SCAN run on BaInAs (space group P63/mmc) finished: density of states within about 0.2 eV of the Fermi level = 0.491 states/eV per atom
r2SCAN+SOC run on InAg (space group C2/m) finished: density of states within about 0.2 eV of the Fermi level = 0.295 states/eV per atom, mean Fermi velocity = 12.42 10⁵ m/s
LDA (VWN) run on Bi2Zn3 (space group Pn-3m), at 6 GPa (remark: doubtful) finished: density of states within about 0.2 eV of the Fermi level = 0.234 states/eV per atom
DFT-PBEsol run on Cd3Hg3Sb4 (space group P-42m), at 6 GPa (remark: doubtful) finished: density of states within about 0.2 eV of the Fermi level = 0.292 states/eV per atom
DFT-PBEsol run on Ni2PtFe (space group R-3m), uniaxially strained by -0.5% along [0001] finished: density of states within about 0.2 eV of the Fermi level = 1.052 states/eV per atom, mean Fermi velocity = 3.225 10⁵ m/s, spin polarisation near the Fermi level = -63.33 %, largest spin moment on one atom = 2.665 μB, energy relative to the unstrained cell = 0.319 meV/atom, uniaxial stress, positive in tension = -1.563 GPa
DFT-r2SCAN run on L10 NiFe (space group P4/mmm), +0.5% biaxial strain in the (001) plane finished: density of states within about 0.2 eV of the Fermi level = 0.605 states/eV per atom, mean Fermi velocity = 5.230 10⁵ m/s, spin polarisation near the Fermi level = -57.17 %, largest spin moment on one atom = 2.919 μB, energy relative to the unstrained cell = 0.324 meV/atom, mean in-plane stress, positive in tension = 1.356 GPa [measured: unstrained NiFe (alloy, Fm-3m): ordered moment = 2.6 μB (for Fe, neutron diffuse scattering)]
DFT (LDA) run on VNbO4 (space group Cmmm) finished: density of states within about 0.2 eV of the Fermi level = 0.606 states/eV per atom, spin polarisation near the Fermi level = 78.56 %, largest spin moment on one atom = 1.166 μB
AM05 run on Mn3PtNi2Sb3 (space group P3m1), -3% biaxial strain in the (0001) plane finished: density of states within about 0.2 eV of the Fermi level = 0.233 states/eV per atom, spin polarisation near the Fermi level = 85.15 %, largest spin moment on one atom = 3.585 μB
DFT-PBE run on rock-salt lanthanum monotelluride (space group Fm-3m) finished: density of states within about 0.2 eV of the Fermi level = 0.727 states/eV per atom, mean Fermi velocity = 6.160 10⁵ m/s, shear modulus (Hill average) = 21.70 GPa, Young's modulus (Hill average) = 57.57 GPa, elastic constant C11 = 140.1 GPa, elastic constant C12 = 12.95 GPa
rVV10 run on Pd5Ca (space group P6/mmm) finished: density of states within about 0.2 eV of the Fermi level = 0.941 states/eV per atom
DFT-PBE run on SnCo2Ag (space group F-43m) finished: density of states within about 0.2 eV of the Fermi level = 1.375 states/eV per atom, mean Fermi velocity = 2.125 10⁵ m/s, spin polarisation near the Fermi level = -72.60 %, largest spin moment on one atom = 1.623 μB
DFT-PBE run on Si2GeSn (space group P3m1), +3% [11-20] uniaxial strain, lateral dimensions fixed finished: density of states within about 0.2 eV of the Fermi level = 0.050 states/eV per atom
optB88-vdW run on PtVSe4 (space group C2/m) finished: density of states within about 0.2 eV of the Fermi level = 0.413 states/eV per atom, spin polarisation near the Fermi level = 60.65 %, largest spin moment on one atom = 1.278 μB
DFT-PBE run on GaBSb2 (space group R3m), cell parameters taken from InBSb2 finished: density of states within about 0.2 eV of the Fermi level = 0.115 states/eV per atom
DFT-PBE run on MoSnSe4, 2D sheet, uniaxially strained in-plane by +1.6%, normal to a shortest lattice vector finished: density of states within about 0.2 eV of the Fermi level = 0.337 states/eV per atom, uniaxial stress, positive in tension = 0.798 N/m
LAK run on Fe2CaPAs (space group I4mm) finished: density of states within about 0.2 eV of the Fermi level = 0.416 states/eV per atom
PBE+U run on Pd2KAs2 (space group P4/mmm) finished: density of states within about 0.2 eV of the Fermi level = 0.631 states/eV per atom
DFT-r2SCAN run on Nb3Ta3C4 (space group P3m1) finished: density of states within about 0.2 eV of the Fermi level = 0.564 states/eV per atom
DFT-PBE run on ThCr2Si2-type BaRu2As2 (space group I4/mmm) finished: density of states within about 0.2 eV of the Fermi level = 0.372 states/eV per atom
SCAN run on C15 ZrCo2 (space group Fd-3m) finished: density of states within about 0.2 eV of the Fermi level = 1.217 states/eV per atom
SCAN run on MoPI (space group P-6m2), at 6 GPa finished: density of states within about 0.2 eV of the Fermi level = 0.528 states/eV per atom
DFT-r2SCAN run on NiPdB (space group Pmn21) finished: density of states within about 0.2 eV of the Fermi level = 0.318 states/eV per atom
DFT-PBE run on TaWTe4, 2D sheet, isotropic in-plane strain of -0.75% finished: density of states within about 0.2 eV of the Fermi level = 0.270 states/eV per atom, mean in-plane stress, positive in tension = -0.897 N/m
r2SCAN+rVV10 run on BiAlPd2Mn4 (space group Cm) (remark: not the ground state) finished: density of states within about 0.2 eV of the Fermi level = 0.619 states/eV per atom, spin polarisation near the Fermi level = -45.34 %, largest spin moment on one atom = 3.843 μB
DFT-PBEsol run on NaLaRu2O6 (space group Amm2), +3% biaxial strain in the (001) plane, other dimensions held finished: density of states within about 0.2 eV of the Fermi level = 0.623 states/eV per atom, spin polarisation near the Fermi level = -4.50 %, largest spin moment on one atom = 0.362 μB
DFT-PBEsol run on LuIn2Al (space group P4/mmm) (remark: doubtful: the k-mesh, or the interpolation on it, may be too coarse) finished: density of states within about 0.2 eV of the Fermi level = 0.459 states/eV per atom, mean Fermi velocity = 6.454 10⁵ m/s
PBEsol+SOC run on zirconium(III) nitride (space group P63/mmc), uniaxially strained by -1% along [0001] finished: density of states within about 0.2 eV of the Fermi level = 0.353 states/eV per atom, mean Fermi velocity = 4.646 10⁵ m/s
DFT-PBEsol run on Hg2CuAuSi2 (space group F222), at 5 GPa finished: density of states within about 0.2 eV of the Fermi level = 0.349 states/eV per atom
DFT-PBEsol run on Ta2Co3Si4 (space group P-3m1) finished: density of states within about 0.2 eV of the Fermi level = 0.455 states/eV per atom
DFT-PBEsol run on Pb3Sb (space group Pm) (remark: doubtful) finished: density of states within about 0.2 eV of the Fermi level = 0.480 states/eV per atom
PW91 run on Zn2HgMg (space group Fm-3m) finished: density of states within about 0.2 eV of the Fermi level = 0.322 states/eV per atom, mean Fermi velocity = 13.37 10⁵ m/s
DFT-r2SCAN run on bcc elemental lead finished: density of states within about 0.2 eV of the Fermi level = 0.577 states/eV per atom, mean Fermi velocity = 13.43 10⁵ m/s